DFT results

Compound & Space group & Case & Theory & Remark & Result & measured \\
\hline
YZrTe & P4/nmm & cell parameters taken from ScZrTe & HISS & - & density of states within about 0.2 eV of the Fermi level 0.429 states/eV per atom & - \\
TiNb & Fd$\bar{3}$m & - & PBEsol & - & density of states within about 0.2 eV of the Fermi level 1.938 states/eV per atom; mean Fermi velocity 3.378 10⁵ m/s & - \\
NbMoN & P4/nmm & under biaxial strain of -1% in the (001) plane & BLYP & - & density of states within about 0.2 eV of the Fermi level 0.321 states/eV per atom; energy relative to the unstrained cell 4.672 meV/atom; mean in-plane stress, positive in tension -5.814 GPa & - \\
NaCl-type HfC & - & under biaxial strain of +2% in the (111) plane & GW (G0W0@PBE) & - & density of states within about 0.2 eV of the Fermi level 0.130 states/eV per atom & - \\
BaLaCd$_2$Sn$_2$ & P$\bar{3}$m1 & cell parameters taken from BaLaAu$_2$Sn$_2$ & PBEsol+SOC & - & density of states within about 0.2 eV of the Fermi level 0.511 states/eV per atom & - \\
CaAuZn$_3$ & I4mm & - & PBEsol & - & density of states within about 0.2 eV of the Fermi level 0.452 states/eV per atom & - \\
LaYPtGe & Amm2 & - & r2SCAN & - & density of states within about 0.2 eV of the Fermi level 0.465 states/eV per atom; mean Fermi velocity 3.434 10⁵ m/s; Drude plasma energy (mean over directions) 2.724 eV; resistivity times mean free path, ρλ (mean over directions) 32.10 10⁻¹⁶ Ω m² & - \\
NbGa$_3$ & I4/mmm & uniaxially strained by -0.8% along [001] & HSE06 & - & density of states within about 0.2 eV of the Fermi level 0.097 states/eV per atom; energy relative to the unstrained cell 0.858 meV/atom; uniaxial stress, positive in tension -2.198 GPa & - \\
MoPtTe$_4$ & P$\bar{3}$m1 & - & r2SCAN+rVV10 & - & density of states within about 0.2 eV of the Fermi level 0.338 states/eV per atom; spin polarisation near the Fermi level 64.16 %; largest spin moment on one atom 2.285 μB & - \\
Zr$_2$RuIn & P4/mmm & - & PBEsol+SOC & - & density of states within about 0.2 eV of the Fermi level 0.797 states/eV per atom & - \\
TiPdNiAl & F$\bar{4}$3m & - & r2SCAN+rVV10 & - & density of states within about 0.2 eV of the Fermi level 0.807 states/eV per atom; mean Fermi velocity 3.138 10⁵ m/s & - \\
NbIr$_3$ & P6$_3$/mmc & cell parameters taken from WIr$_3$ & r2SCAN & doubtful & density of states within about 0.2 eV of the Fermi level 0.320 states/eV per atom & - \\
Cd2AgZn & P4mm & on the lattice of Au2AgZn & r2SCAN & - & density of states within about 0.2 eV of the Fermi level 0.215 states/eV per atom; Drude plasma energy (mean over directions) 8.587 eV; Drude plasma energy (in the basal plane) 8.578 eV; Drude plasma energy (along c) 8.605 eV; resistivity times mean free path, ρλ (mean over directions) 10.69 10⁻¹⁶ Ω m²; resistivity times mean free path, ρλ (in the basal plane) 10.68 10⁻¹⁶ Ω m² & - \\
AgCu$_2$InS$_4$ & I$\bar{4}$2m & - & LDA & - & density of states within about 0.2 eV of the Fermi level 0.669 states/eV per atom & - \\
YRh$_2$NiB & P4/mmm & uniaxially strained by +1% along [100] & r2SCAN & - & density of states within about 0.2 eV of the Fermi level 0.061 states/eV per atom; energy relative to the unstrained cell 1.209 meV/atom; uniaxial stress, positive in tension 2.780 GPa & - \\
AlB$_3$Sb$_4$ & R3m & - & SCAN+rVV10 & - & density of states within about 0.2 eV of the Fermi level 0.100 states/eV per atom & - \\
MoPt3 & I4/mmm & - & rMS-RPBEl & - & density of states within about 0.2 eV of the Fermi level 0.741 states/eV per atom; mean Fermi velocity 4.420 10⁵ m/s & - \\
SbGa3P2As2 & P3m1 & at 4 GPa & HSE06 & - & density of states within about 0.2 eV of the Fermi level 0.165 states/eV per atom & - \\
Ga$_4$AlN$_4$As & R3m & - & HSE12s & - & density of states within about 0.2 eV of the Fermi level 0.092 states/eV per atom & - \\
WC$_2$ & R$\bar{3}$m & cell parameters taken from WB$_2$ & optB88-vdW & - & density of states within about 0.2 eV of the Fermi level 0.391 states/eV per atom & - \\
Ti$_3$Ga & Pm$\bar{3}$m & - & r2SCAN & - & density of states within about 0.2 eV of the Fermi level 0.944 states/eV per atom; Drude plasma energy (mean over directions) 3.474 eV; resistivity times mean free path, ρλ (mean over directions) 12.17 10⁻¹⁶ Ω m² & - \\
LaCuGe & P-6m2 & - & HISS & - & density of states within about 0.2 eV of the Fermi level 0.420 states/eV per atom; mean Fermi velocity 2.737 10⁵ m/s & - \\
NiAl$_4$Ga & P4/mmm & - & HSE06 & - & density of states within about 0.2 eV of the Fermi level 0.239 states/eV per atom & - \\
CrB-type YGe & - & uniaxially strained by -3.6% along [100] & HSE06 & - & density of states within about 0.2 eV of the Fermi level 0.440 states/eV per atom; mean Fermi velocity 5.361 10⁵ m/s; uniaxial stress, positive in tension -4.500 GPa & - \\
NbW & Fd$\bar{3}$m & - & r2SCAN & - & density of states within about 0.2 eV of the Fermi level 0.650 states/eV per atom; mean Fermi velocity 7.293 10⁵ m/s & - \\
TaAu & Cmme & - & r2SCAN+SOC & - & density of states within about 0.2 eV of the Fermi level 0.684 states/eV per atom; mean Fermi velocity 4.887 10⁵ m/s & - \\
Mn$_3$Ge & P6$_3$/mmc & - & r2SCAN-L & - & density of states within about 0.2 eV of the Fermi level 0.704 states/eV per atom; spin polarisation near the Fermi level -10.76 %; largest spin moment on one atom 1.744 μB & ordered moment 2.2 μB (hexagonal, breathing kagome, for Mn, 10 K, polarized neutron diffraction) \\
Zr$_3$S$_5$Te & P3m1 & - & revTPSS & - & density of states within about 0.2 eV of the Fermi level 0.221 states/eV per atom & - \\
MgAuZn$_2$Se$_4$ & I$\bar{4}$2m & +2.4% (001) biaxial strain, out-of-plane dimension fixed & LDA & - & density of states within about 0.2 eV of the Fermi level 0.658 states/eV per atom & - \\
V$_3$Mo & Fm$\bar{3}$m & - & r2SCAN+SOC & - & density of states within about 0.2 eV of the Fermi level 1.407 states/eV per atom & - \\
Ni$_2$Ga$_2$Sn & P$\bar{3}$m1 & - & PBEsol & - & density of states within about 0.2 eV of the Fermi level 0.256 states/eV per atom & - \\
Sc2RuCd2 & I4/mmm & on the lattice of Sc2RuZn2 & HSE06 & - & density of states within about 0.2 eV of the Fermi level 0.241 states/eV per atom & - \\